Calculated properties

formula	space group	case	theory	remark	result	measured
tetragonal Cu1 Fe1 S1	No. 129	-	HSE	-	computed energy gap 0.0 eV	-
high-temperature tetragonal NbPO5	-	+1.6% biaxial strain in the (100) plane	GGA-PBEsol	-	strain energy 4.394 meV/atom; mean in-plane stress σ_∥ (positive = tensile) 3.474 GPa	-
rhombohedral Na1 P1 Te2 Zr2	No. 166	on the lattice of NaZr2AsTe2	HSE	-	N(E) within ~0.2 eV of E_F 0.216 states/eV per atom	-
orthorhombic B4 Nb1 Ni1	No. 65	-	GGA-PBEsol	without LO-TO splitting	maximum zone-center phonon frequency (no LO-TO splitting) 1062 cm⁻¹	-
orthorhombic Cu1 Nb2	No. 69	-	GGA-PBEsol	without LO-TO splitting	maximum zone-center phonon frequency (no LO-TO splitting) 216 cm⁻¹	-
orthorhombic Ge2 Sn1 Ta1	No. 26	-	r²SCAN	-	ρ_calc 8.313 g/cm^3; average nearest-neighbor distance 2.624 Å; a-axis length 3.941 Å; length of lattice vector b 8.397 Å; c 5.372 Å; average Ta-site bond length (4 nearest neighbors) 2.640 Å	-
orthorhombic Cl3 K2 Tl1	No. 71	+1.5% biaxial strain in the (100) plane, other dimensions held	HSE	-	average nearest-neighbor distance 3.205 Å; shortest center-to-vertex distance in the Tl coordination polyhedron 3.248 Å; longest center-to-vertex distance in the Tl coordination polyhedron 3.276 Å	-
orthorhombic ordered Ga0.5Al0.5Sb	No. 25	-	GGA-PBEsol	-	E_form -0.1 eV per atom	-
Zr2RuVN4	P3m1	-	vdW-DF	-	N(E) within ~0.2 eV of E_F 0.578 states/eV per atom	-
Ga2AlPAs2	P3m1	+1.5% biaxial strain in the (0001) plane	r²SCAN	-	strain energy 5.346 meV/atom; mean in-plane stress σ_∥ (positive = tensile) 2.619 GPa	-
rocksalt NaBr	No. 225	-1% uniaxial strain along [110]	GGA-PBEsol	without LO-TO splitting	maximum zone-center phonon frequency (no LO-TO splitting) 141 cm⁻¹	NaBr (Fm-3m): highest zone-centre phonon = 135 cm⁻¹ (film, far-infrared transmission)
Pd2AuIn4	C2/m	+3% shear strain between [010] and [001]	MACE-MPA-0 (machine-learned potential)	-	strain energy 1.470 meV/atom; shear component of the stress tensor 0.697 GPa	-
B11 TiCu	-	-1.2% biaxial strain in the (100) plane	EAM (force field)	-	strain energy 0.459 meV/atom; mean in-plane stress σ_∥ (positive = tensile) -0.420 GPa	-
tetragonal In1 Ti8	No. 139	-	HSE	-	atomic volume 18 Å³ per atom	-
MoSi2-type Ti2Pd	No. 139	-3% biaxial strain in the (100) plane	r²SCAN	-	computed energy gap 0.0 eV	-
hexagonal Ir1 Rh1	No. 187	-	WC	-	N(E) within ~0.2 eV of E_F 1.437 states/eV per atom; avg. Fermi velocity v_F 4.199 10⁵ m/s	-
cubic H	No. 205	at 1 GPa	vdW-DF	-	lowest Γ-point phonon frequency excluding acoustic modes (imaginary reported as negative) -84.50 cm⁻¹	-
trigonal Nb1 S1 Se3 W1	No. 156	-	GFN1-xTB (tight binding)	-	atomic volume 18 Å³ per atom	-
tetragonal Al1 As5 Ga2 In2	No. 119	-	PET-OMAD-S (machine-learned potential)	-	bulk modulus K 60 GPa	-
rhombohedral Hg2 Mg2 Se3 Te1	No. 160	-2% biaxial strain in the (11-20) plane	HSE	-	computed energy gap 0.8 eV	-
hexagonal Cs1 S2 Sc1	No. 194	-1.5% uniaxial strain along [1-100]	GGA-PBEsol	-	atomic volume 25 Å³ per atom	-
tetragonal Bi1 Ca2 Li1 O1	No. 123	-	GGA-PBEsol	-	computed energy gap 0.2 eV	-
In3BP4	Amm2	-	GGA-PBEsol	doubtful: the gap is so narrow that the bands may be crossed or inverted	computed direct band gap 0.085 eV	-
La2MoWN6	Pm	-	GGA-PBEsol	doubtful: the cell and its end members may not have kept one structure	mixing energy relative to LaWN3 and LaMoN3 in the Pmc21 structure 1.972 meV/atom	-
rhombohedral Li1 Nb1 O6 Sc2	No. 146	+4.5% biaxial strain in the (0001) plane, other dimensions held	GGA-PBEsol	-	strain energy 45.15 meV/atom; mean in-plane stress σ_∥ (positive = tensile) 12.94 GPa	-
orthorhombic O1 S1 Sn1	No. 18	-	r²SCAN+rVV10	without LO-TO splitting	maximum zone-center phonon frequency (no LO-TO splitting) 576 cm⁻¹	-
monoclinic Cd2 Hg1 S1 Se3 Zn1	No. 8	-	TASK	-	CBM effective mass 0.14 m0	-
orthorhombic Be1 Ca2 O3	No. 44	-	WC	doubtful	directional harmonic mean hole mass ⟨1/m_h*⟩⁻¹ 5.127 m0	-
tetragonal perovskite PbTiO3	-	+2% biaxial strain in the (110) plane, other dimensions held	evGW0@r²SCAN	-	computed energy gap 3.6 eV	-
AlB2-type CaSi2	-	at 5 GPa	r²SCAN	without LO-TO splitting	maximum zone-center phonon frequency (no LO-TO splitting) 467 cm⁻¹	CaSi2 (layered Zintl phase, R-3m) at ambient pressure: highest zone-centre phonon = 415 cm⁻¹ (powder, Raman spectroscopy)
tetragonal Nb1 Pt1 Ru2	No. 123	+1.12% shear strain between [100] and [001]	LAK	-	N(E) within ~0.2 eV of E_F 0.715 states/eV per atom; avg. Fermi velocity v_F 4.776 10⁵ m/s; strain energy 1.144 meV/atom; shear component of the stress tensor 2.176 GPa	-
NbGaF6	P312	+1.6% biaxial strain in the (0001) plane	r²SCAN	doubtful: it relaxed to a cell whose proportions differ from the given one's by over 8%	strain energy 0.219 meV/atom; mean in-plane stress σ_∥ (positive = tensile) 0.112 GPa	-